Computed values

When urea phase IV (CH4N2O) (pressure: 0.5 GPa) is calculated with TASK, the calculated E_g is 6.78 eV.
We ran rMS-RPBEl on Hf2TaS5Te (space group P3m1) (-0.8% (0001) biaxial strain) and found that its calculated E_g is 0.00 eV.
We ran CAM-B3LYP on BeZn4S3Se2 (space group R3m) and found that its calculated E_g is 5.41 eV.
We ran r2SCAN+D3(BJ) on C14H4Se12 (space group P-1) and found that its calculated E_g is 0.96 eV.
We ran TASK on Pb2Zn3S5 (space group R3m) (at 1.5 GPa) and found that its calculated E_g is 1.68 eV.
We ran HSE06 on RhPtAgAl (space group F-43m) (at 5 GPa) and found that its calculated E_g is 0.00 eV.
When calcium iron silicide (CaFe2Si2) (space group I4/mmm) (under uniaxial strain of -1% in the [001] direction) is calculated with HSE06, the calculated E_g is 0.00 eV.
When TiNiSi2 (space group Pmmm) (on the lattice of TiPtSi2) is calculated with AM05, the calculated E_g is 0.00 eV.
When Sn3Cd3S2Te4 (space group Pm) (with the lattice vectors of Sn3Ge3S2Te4) is calculated with HSE06, the calculated E_g is 0.00 eV.
We ran HSE06 on 2H-WSe2 and found that its calculated E_g is 1.52 eV. Experimentally, it has a band gap of 1.3 eV (2H, time-resolved ARPES).
When chalcopyrite LiGaTe2 is calculated with HSE06@PBE, the calculated E_g is 2.39 eV. Experiment gives it a band gap of 2.31 eV (chalcopyrite).
We ran LDA on ordered GaP0.2As0.8 (space group Imm2) (-1.5% (001) biaxial strain) and found that its calculated E_g is 0.74 eV. When unstrained GaP0.2As0.8 (alloy, F-43m) is measured, the band gap is 1.62 eV (300 K).
When intermetallic NbRu2In (space group Fm-3m) is calculated with LDA, the calculated E_g is 0.00 eV.
We ran r2SCAN+D4 on POBr3 (space group Pmn21) and found that its calculated E_g is 3.94 eV.
We ran HSE06 on intermetallic CrIr3 (space group Pm-3m) (shear strain of +2.25% between the [110] and [001] directions) and found that its calculated E_g is 0.00 eV.
We ran GGA-PBEsol on sodium chromium hafnium telluride (NaCrHfTe4) (space group Cm) (ferromagnetically ordered) and found that its calculated E_g is 0.00 eV.
We ran GGA-PBEsol on CsCdSbP2 (space group C2/m) and found that its calculated E_g is 0.00 eV.
When Ca3SeTe2 (space group P-3m1) (with the lattice vectors of Ca3STe2) is calculated with HSE06, the calculated E_g is 2.18 eV.
We ran GGA-PBEsol on indium gallium nitride (In6GaN7) (space group R3) (under uniaxial strain of +2.4% in the [1-100] direction) and found that its calculated E_g is 0.00 eV.
When La2Ni2SnSiAs2 (space group P4mm) (+0.5% (001) biaxial strain) is calculated with HISS+SOC, the calculated E_g is 0.00 eV.
When intermetallic Co2Fe3Ni2 (space group R3m) is calculated with GGA-PBEsol, the calculated E_g is 0.00 eV.
We ran evGW@r2SCAN on ordered GaTe0.5Se0.5 (space group P3m1) (ordered P3m1 structure with 33% unlike-atom pairs) and found that its calculated E_g is 1.39 eV. As measured, GaTe0.5Se0.5 (alloy, monoclinic, C2/m) has a band gap of 1.8 eV (nanostructure, photoluminescence).
We ran optB86b-vdW on intermetallic TiMnIrPd (space group P42/mmc) and found that its calculated E_g is 0.00 eV.
When lanthanum aluminum lead germanide (La2Al2Pb3Ge) (space group P3m1) (under uniaxial strain of -0.8% in the [11-20] direction) is calculated with GGA-PBEsol, the calculated E_g is 0.00 eV.
We ran WC on CdSb2SeSCl2 (space group Cm) and found that its calculated E_g is 0.00 eV.
When In2CS (space group P-4m2) is calculated with rVV10, the calculated E_g is 0.33 eV.
When B2Al3N3P2 (space group R3m) is calculated with vdW-DF-cx, the calculated E_g is 0.00 eV.
When intermetallic YFeCd5 (space group P4/mmm) is calculated with HSE06 (remark: not the ground state), the calculated E_g is 0.00 eV.
We ran HSE06 on Mg3Cd3Se5Te (space group P3m1) and found that its calculated E_g is 1.37 eV.
When rosiaite-type PbSb2O6 (-1.5% (0001) biaxial strain) is calculated with PBE0@PBE, the calculated E_g is 4.22 eV. Experimentally, PbSb2O6 (P-31m) has an optical gap of 3.54 eV (taking the edge as indirect, at an unstated temperature, by diffuse reflectance, on a powder).
When CrPt2Zn (space group P4/mmm) is calculated with PBEsol+DMFT, the calculated E_g is 0.00 eV.
We ran r²SCAN on silver nickel vanadium sulfide (AgNi2VS4) (space group P-42m) (+2% (001) biaxial strain, out-of-plane dimension fixed) and found that its calculated E_g is 0.00 eV.